{"compound": "Ca2VN3", "space_group": "Cmc21, #36", "method": "HSE06", "calculated largest gap near EF [eV]": 2.984, "calculated energy of the lowest unoccupied state relative to the highest occupied state [eV]": 2.984}
{"compound": "trigonal lithium metaniobate", "system": "oxygen-site phosphorus, 1 of 24 replaced", "method": "HSE06", "remark": "doubtful", "calculated largest gap near EF [eV]": 1.702, "experimental value": "undoped LiNbO3 (R3c): optical gap = 3.83 eV (optical absorption)"}
{"compound": "MgZn3S2Te2", "space_group": "Pm, #6", "system": "tellurium-site arsenic (next to 2 Mg and 2 Zn), doped with 12.5% arsenic", "method": "HSE06", "remark": "doubtful", "calculated largest gap near EF [eV]": 0.858, "total spin moment per cell [Bohr magnetons]": 0.999, "largest single-site spin moment (m_max) [Bohr magnetons]": 0.287}
{"compound": "stannic sulfide", "system": "free-standing 2D crystal", "method": "HSEsol", "calculated largest gap near EF [eV]": 2.416, "calculated energy of the lowest unoccupied state relative to the highest occupied state [eV]": 2.416}